Computed values

Compound, Symmetry, Case, Theory, Result, experimental value
BiSbSe3, Pmc21, -, MACE-MPA-0 (machine-learned potential), volume per atom 30 Å³ per atom, -
CoNi2B3, Amm2, +3% biaxial strain in the (001) plane, DFT-r2SCAN, "near-Fermi-level density of states (DOS, window half-width ≈ 0.4 eV) 0.390 states/eV per atom", -
SbO2, I41/amd, -, DFT-PBEsol, volume per atom 15 Å³ per atom, SbO2 (Pna21): volume 12.90 Å³/atom (diffraction)
Nb6PtAu, Pm-3, -, MACE-MPA-0 (machine-learned potential), volume per atom 18 Å³ per atom, -